antifluorite Na2O
functional: WC
calculated VBM–CBM gap: 2.09 eV

ErIrSi3 in I4mm
functional: GGA-PBEsol
magnetic moment: 0.50 μB/atom

CrCuSi2Te6 in R3
functional: HSE06+D3(BJ)
DOS within ~0.4 eV of E_F: 0.340 states/eV per atom
spin polarization near the Fermi level: 1.82 %
maximum site-projected spin moment: 3.318 μB
E_mix (ref. CrSiTe3 and CuSiTe3, both R-3): 27.24 meV per atom

Au2PdCuIn2 in P-4m2
functional: r2SCAN+SOC
E_f: -0.16 eV atom⁻¹

AsTe3 in Pmmm, on the lattice of SbTe3
functional: N12
calculated VBM–CBM gap: 0.00 eV

ZrVP in P-62m
functional: HSE
magnetic moment: 0.48 μB/atom

CaMg2As2O8 in P-3
functional: MACE-MPA-0 (machine-learned potential)
bulk elastic modulus: 71 GPa

SrCa2As2 in P-3m1
functional: SevenNet-l3i5 (machine-learned potential)
E_f: -1.17 eV atom⁻¹

ScGa4AlN6 in P3m1
functional: r²SCAN
effective mass of electrons: 0.22 m_0

RaAlInBr6 in R3
functional: SOGGA
remark: doubtful: it includes the strain energy of another functional's geometry
E_mix (ref. RaIn2Br6 and RaAl2Br6, both R3): -10.90 meV per atom

SiC in Imm2, at 2 GPa
functional: r²SCAN
remark: without LO-TO splitting
top zone-centre optical mode: 899 cm^-1
lab value: SiC (3-layer polytype, F-43m) at ambient pressure: highest zone-centre phonon 795 cm⁻¹ (Raman)

InGaN2 in P-4m2
functional: PET-MAD-S 1.6+D3(BJ) (machine-learned potential)
E_mix (ref. GaN and InN, both F-43m): 49.23 meV per atom

Li2BaSrSb2 in P-4m2
functional: r²SCAN
E_f: -0.96 eV atom⁻¹

Ag3Cl2At in Imm2
functional: DD-r2SCANH
calculated direct gap E_g,dir: 2.765 eV

MgCoO2 in P4/mmm
functional: BLYP
remark: not the ground state
E_f: -1.82 eV atom⁻¹

YAu2Al2 in I4/mmm
functional: HSE
V/N: 19.8 Å^3/atom

NaIn3P2Se2 in P-4m2
functional: MACE-MPA-0 (machine-learned potential)
remark: without LO-TO splitting
top zone-centre optical mode: 315 cm^-1

CdBeZn2S4 in P3m1, on the lattice of MgBeZn2S4
functional: DFT-LDA
calculated VBM–CBM gap: 1.90 eV

HfZrMo4 in F-43m
functional: MACE-MPA-0 (machine-learned potential)
remark: without LO-TO splitting
top zone-centre optical mode: 212 cm^-1

TaNbAs2 in Pc
functional: PET-OMAD-S (machine-learned potential)
shear modulus (VRH average): 82.69 GPa
VRH-averaged elastic modulus E: 212.8 GPa
largest normal-mode wavenumber at the simulation cell's Brillouin-zone center: 285.5 cm^-1
E_mix (ref. NbAs and TaAs, both I41md): -2.143 meV per atom
Poisson's ratio from the Hill-averaged bulk and shear moduli: 0.287
isotropic aggregate V_P: 5.194 km/s

K2PdCl4 in P4/mmm
functional: GGA-PBEsol
remark: doubtful
c-axis length: 4.061 Å
lab value: a = 7.05, c = 4.11 Å (H1_5 type)

CsPdO6Cl in P312
functional: HSE
calculated direct gap E_g,dir: 3.303 eV

InGa3P3Bi in R3m
functional: PET-OMAD-S (machine-learned potential)
E_f: -0.16 eV atom⁻¹

B2 MgLa in Pm-3m
functional: HSE03
V/N: 31.5 Å^3/atom
lab value: volume 31.29 Å³/atom (diffraction)

ZnAlBSe4 in I-4
functional: r²SCAN
lowest ω_opt(Γ) (< 0 if imaginary): 86.57 cm^-1
relative permittivity ε_r (electronic contribution, averaged over directions): 6.101
polarization-averaged long-wavelength refractive index: 2.470
refractive index difference n_e − n_o: 0.018

SnSi6C in Pm
functional: HSE
calculated VBM–CBM gap: 0.00 eV

Cs4SSe in R-3m
functional: r²SCAN
a: 5.874 Å
c-axis length: 28.80 Å
mass density: 3.720 g/cm³
mean distance to the closest neighbouring atom: 3.561 Å

TaSe2H in R3m
functional: r2SCAN+D3(BJ)
remark: without LO-TO splitting
top zone-centre optical mode: 1273 cm^-1

HfNbPtS6 in P3m1
functional: DFT-LDA
DOS within ~0.2 eV of E_F: 0.295 states/eV per atom

Li2CdCl2Br2 in Cmmm
functional: PBEsol+D3(BJ)
remark: without LO-TO splitting
top zone-centre optical mode: 334 cm^-1

In3Ni2 in Immm
functional: RPA@r2SCAN
E_f: 0.03 eV atom⁻¹
lab value: In3Ni2 (P-3m1): formation enthalpy -103.6 kJ/mol (298.15 K, experimental value quoted from Schmid)

Ga4PAsSb2 in R3m
functional: GGA-PBEsol
DOS within ~0.2 eV of E_F: 0.037 states/eV per atom
shear modulus (VRH average): 35.97 GPa
VRH-averaged elastic modulus E: 90.12 GPa
elastic constant C11: 112.0 GPa
elastic constant C12: 36.97 GPa
elastic constant C13: 30.36 GPa